First-principles data

TPSS predicts that vacancy-ordered double perovskite Rb2TeCl6 has a cell volume per atom of 33.9 Å³ per atom. In the lab, Rb2TeCl6 (Fm-3m) shows a volume of 29.77 Å³/atom (diffraction). PBEsol gives AlMn (Pm-3m) (remark: not the ground state) a magnetization M of 0.00 Bohr magnetons per atom. r2SCAN predicts that FeGa3 (P42/mnm) (+1.2% biaxial strain in the (001) plane) has a cell volume per atom of 15.7 Å³ per atom. Experimentally, unstrained FeGa3 (P42/mnm) has a volume of 16.12 Å³/atom (diffraction). PBE predicts that RuNiAl2 (P4/mmm) (remark: without LO-TO splitting) has an ω_max(Γ) of 373 cm⁻¹. PBEsol predicts that Ba2Ni5Ge4 (C2/m) (+1.6% biaxial strain in the (010) plane) has a cell volume per atom of 18.9 Å³ per atom. MACE-MPA-0 (machine-learned potential) predicts that Ba2TiPbO6 (P4/mmm) (at 10 GPa) has a cell volume per atom of 13.8 Å³ per atom. r2SCAN gives NbWTi2O8 (Immm) (+3% uniaxial strain along [100]) a density of states N(E) averaged over approximately E_F ± 0.4 eV of 0.571 states/eV per atom, an E_strain of 8.027 meV per atom and a stress along the uniaxial loading direction (positive for tension) of 7.664 GPa. PBE+D3(BJ) gives In3Te4 (R-3m) a cell volume per atom of 30.2 Å³ per atom. r2SCAN gives fcc Cu a N(E_F) of 0.286 states/eV per atom and an average Fermi velocity of 11.53 10⁵ m/s. PBE+D3(BJ) gives Au2ClI (Amm2) an enthalpy of formation of -0.14 eV atom⁻¹. PBE predicts that TiMo3N4 (P2/m) (on the lattice of HfMo3N4) has a mean nearest-neighbour (NN) spacing of 2.199 Å and an average distance from the Ti site to its 6 nearest neighbors of 2.193 Å. PET-MAD-S 1.6 (machine-learned potential) gives SnSi3C2Ge2 (P3m1) (-1% biaxial strain in the (0001) plane) a cell volume per atom of 16.6 Å³ per atom. HSE06@PBE gives MgZnSe2 (R3m) (at 6 GPa) a calculated band gap E_g of 3.03 eV. PBE predicts that InScN2 (P3m1) (remark: doubtful: it includes the strain energy of another functional's geometry) has an enthalpy of formation of -0.76 eV atom⁻¹. LDA predicts that NiCu2Li (P4/mmm) has a θ_D from elastic constants of 402.0 K. PBEsol gives GeSi7 (Cm) an average distance from the Ge site to its 4 nearest neighbors of 2.390 Å. rev-vdW-DF2 predicts that VPtSe4 (P-3m1) has a density of states N(E) averaged over approximately E_F ± 0.2 eV of 0.451 states/eV per atom, a spin polarisation near the Fermi level of 75.70 % and a largest on-site spin moment of 1.378 μ_B. LDA gives Cd2ZnSTe2 (Imm2) a lattice parameter a of 4.234 Å, a b of 4.294 Å, a c-axis lattice parameter of 18.07 Å, a ρ of 5.839 g cm⁻³, a mean nearest-neighbour (NN) spacing of 2.559 Å and a smallest first-neighbour distance of cadmium of 2.528 Å. LDA gives PbGeO2 (P4mm) (remark: without LO-TO splitting) an ω_max(Γ) of 459 cm⁻¹. SevenNet-l3i5+D3(BJ) (machine-learned potential) predicts that Be2ScN2Cl (P-6m2) (remark: without LO-TO splitting) has an ω_max(Γ) of 781 cm⁻¹. PBE0@PBE gives SrCaO2 (Pnma) a calculated min. direct gap of 5.503 eV. r2SCAN predicts that Sc6MgCdC2 (Fm-3m) (+3% biaxial strain in the (001) plane) has a density of states N(E) averaged over approximately E_F ± 0.2 eV of 0.956 states/eV per atom. PBE predicts that a freestanding sheet of HfSnS2Se2 has a density of states N(E) averaged over approximately E_F ± 0.2 eV of 0.123 states/eV per atom. r2SCAN predicts that ScAlN2 (P3m1) has an enthalpy of formation of -1.66 eV atom⁻¹. HSE06 gives Ge3Hf3N8 (Cc) a calculated min. direct gap of 3.521 eV. LDA predicts that GaAlO3 (R-3) (at 12 GPa) has a cell volume per atom of 8.5 Å³ per atom. SevenNet-0 (machine-learned potential) predicts that SnSi3O8 (Cmmm) (Cmm2 order) has a cell volume per atom of 9.1 Å³ per atom. PBE+D3(BJ) predicts that Sn3S5Se (P3m1) has a cell volume per atom of 23.1 Å³ per atom. PBE predicts that Sc4InAlN6 (C2/m) (-2% uniaxial strain along [001]) has a lowest optical-branch frequency at the BZ center (negative for an imaginary mode) of 119.6 cm⁻¹. PET-OMAD-S (machine-learned potential) predicts that In3As2Sb (Cm) has a cell volume per atom of 30.3 Å³ per atom. revPBE gives SnS2 (I-42d) (remark: doubtful: it includes the strain energy of another functional's geometry) an enthalpy of formation of -0.25 eV atom⁻¹. Experimentally, SnS2 (P-3m1) has a formation enthalpy of -167.4 kJ/mol (298 K). PBE predicts that ε-Ti2N (P42/mnm) (-0.5% biaxial strain in the (001) plane) has a density of states N(E) averaged over approximately E_F ± 0.2 eV of 0.491 states/eV per atom, an E_strain of 0.928 meV per atom and an average in-plane stress (tensile positive) of -2.248 GPa.